Computed values

Re3Mn3In2C2 [P-4m2, no. 115], -4.5% biaxial strain in (001), no Poisson relaxation by DFT-PBE (remark: not the ground state) => density of states within about 0.2 eV of the Fermi level 0.830 states/eV per atom, spin polarisation near the Fermi level -1.91 %, largest spin moment on one atom 1.813 μB
rock salt AgBr [Fm-3m, no. 225], under 4 GPa by DFT (LDA) => volume 20.5 Å³ per atom [measured: AgBr (Fm-3m) at ambient pressure: volume 24.07 Å³/atom (diffraction)]